Computed values

- ordered Ca0.5Sr0.5TiO3 [No. 38]: DFT (PBEsol) E_f -3.25 eV/atom
- fcc platinum: r2SCAN+rVV10 single-crystal elastic constant C44 67.54 GPa, VRH Poisson's ratio 0.404, polycrystalline longitudinal elastic wave velocity vl 4.122 km s⁻¹, isotropic aggregate VS 1.656 km s⁻¹, elastic Debye temperature θD 225.3 K; vs experiment: C44 = 76.5 GPa (single crystal, 300 K), Poisson's ratio = 0.39, longitudinal speed of sound = 3.96 km/s (298 K), transverse speed of sound = 1730 m/s, or 1.73 km/s (293 K), Debye temperature = 240 K (compiled low-temperature limit)
- ordered Si0.5Sn0.5 [No. 15]: DFT (PBEsol) V/N 24.1 Å3/atom
- HgSnN2 [No. 160], +2.4% strain applied along the [11-20] axis: DFT (PBEsol) strain averaged over the two transverse directions -0.976 %
- ordered NbS0.75Se1.25 [No. 156], (0001)-plane biaxial strain: -1.5%: GFN1-xTB (tight binding) (remark: doubtful: the average over energy may be far from the value at the Fermi level itself, and can even change the other way) density of states within about 0.4 eV of the Fermi energy 1.035 states/eV per atom
- Sr2NbZrO6 [No. 123]: MACE-MPA-0 (machine-learned potential) V/N 14.2 Å3/atom
- Mg2ZnO3 [No. 164], (11-20)-plane biaxial strain: -0.5%: WC reciprocal of the direction-averaged inverse hole effective mass 1.049 m_e
- W2MoS6, 2D form, strained +1% along both in-plane axes: GFN1-xTB (tight binding) reciprocal of the direction-averaged inverse hole effective mass 1.038 m_e, E_strained − E_unstrained 2.372 meV per atom, mean normal membrane stress (tension positive) 1.233 N/m
- Ge2In2STe4 [No. 8], at 4 gigapascals: r2SCAN meta-GGA lattice parameter a 12.79 angstrom, b lattice parameter 5.792 angstrom, length of lattice vector c 8.911 angstrom, mass density 6.491 g/cm³, average nearest-neighbor distance ⟨dNN⟩ 2.730 angstrom, shortest bond length from S to its first coordination sphere 2.559 angstrom
- ordered Ge0.5Sn0.5Se2, 2D form, fixed ZrSnSe4 cell: HSE06 hybrid DFT IP 6.47 eV
- InGa2P2As [P3m1]: GW (G0W0 from PBE) calculated Eg (direct) 0.637 eV
- GeC [P3m1], -3% biaxial strain in the (0001) plane: r2SCAN meta-GGA E_strained − E_unstrained 36.56 meV per atom, mean in-plane stress (negative in compression) -17.43 GPa
- ZrMoTe4, 2D form: DFT (PBEsol) calculated band gap 0.00 eV
- aurous bromide [No. 138], (001)-plane biaxial strain: -0.8%: PBE+D3(BJ) minimum optical phonon frequency ω_min at the Γ point (imaginary modes negative) 21.39 cm^-1, mean high-frequency relative permittivity 6.467, polarization-averaged long-wavelength refractive index 2.543
- In3GaO6 [R3], +1.6% biaxial strain in the (10-10) plane: DFT (PBEsol) V/N 12.2 Å3/atom
- ordered Sn0.2Si0.8C [No. 156]: DFT (PBE) effective mass of electrons 0.35 m_e
- ordered ScIn0.5Ga0.5Se3 [No. 146], (0001)-plane biaxial strain: -1%: DFT (PBE) calculated band gap 0.29 eV
- moissanite-6H (carborundum): WC reciprocal of the direction-averaged inverse hole effective mass 0.625 m_e; vs experiment: hole mass = 1 m_e (6H, p-type, Hall measurements)
- Ti2Nb3CN4 [No. 71], +2.4% equibiaxial strain in (010), other strain components zero: optB88-vdW density of states within about 0.2 eV of the Fermi energy 0.440 states/eV per atom
- lead(II) zirconate [No. 99], (100)-plane biaxial strain: +3.6%: SevenNet-0+D3(BJ) (machine-learned potential) V/N 15.6 Å3/atom; vs experiment: unstrained PbZrO3 (Pbam): volume = 14.27 Å³/atom (100 K, diffraction)
- InNaO [No. 123], (001)-plane biaxial strain: -1.5%: DFT (PBE) lattice parameter a 3.365 angstrom, length of lattice vector c 4.524 angstrom, mass density 4.985 g/cm³, average nearest-neighbor distance ⟨dNN⟩ 2.301 angstrom, shortest bond length from O to its first coordination sphere 2.262 angstrom, longest center-to-vertex distance in the O coordination polyhedron 2.380 angstrom
- ordered In0.25Ga0.75Se0.75S0.25 [No. 156], at 1 gigapascals: PBE+D3(BJ) relative volume change -3.076 %
- ordered InP0.5Sb0.5 [No. 115]: DFT (PBEsol) E_f -0.09 eV/atom
- Cr3Se4, 2D form, uniaxially strained by +1% along a shortest lattice vector: DFT (PBEsol) density of states within about 0.2 eV of the Fermi energy 0.454 states/eV per atom, spin polarization near the Fermi level 94.51 %, highest spin magnetic moment among all atomic sites 3.284 μ_B, E_strained − E_unstrained 0.490 meV per atom, uniaxial stress (tension positive) 1.054 N/m
- Pb2FeNbO6 [No. 225], at 5 gigapascals: DFT (PBE) highest spin magnetic moment among all atomic sites 4.203 μ_B; vs experiment: PbFe0.5Nb0.5O3 (alloy, rhombohedral perovskite, R3) at ambient pressure: ordered moment = 0.8 μB (polycrystal, for Fe, 77 K, neutron diffraction)
- VWS2Se2, sheet: DFT (PBEsol) (remark: doubtful) electron work function 5.36 eV
- MnFeCo3Ni3 [P-4m2], -1% biaxial strain in the (001) plane: MEAM (force field) V/N 11.2 Å3/atom
- Ge2SbGaTe5 [No. 156], (0001)-plane biaxial strain: +1.5%: MS2 (remark: doubtful) density of states within about 0.2 eV of the Fermi energy 0.231 states/eV per atom
- ScInGa2O6 [No. 164]: MACE-MPA-0+D3(BJ) (machine-learned potential) Voigt–Reuss–Hill shear modulus 75.86 GPa, polycrystalline Young's modulus (Hill) 198.6 GPa, single-crystal elastic constant C11 262.4 GPa, single-crystal elastic constant C12 139.9 GPa, single-crystal elastic constant C13 124.3 GPa, single-crystal elastic constant C33 256.7 GPa
- Y3ScAl2N6 [No. 47]: DFT-LDA (remark: doubtful: it includes the strain energy of another functional's geometry) E_f -1.68 eV/atom
- Mg5In [P-62m], +2.4% biaxial strain in the (0001) plane, other dimensions held: r2SCAN meta-GGA (remark: doubtful) density of states within about 0.2 eV of the Fermi energy 0.411 states/eV per atom
- PtCo5Pd2 [P3m1]: DFT-LDA net magnetic moment μ 1.10 μB/atom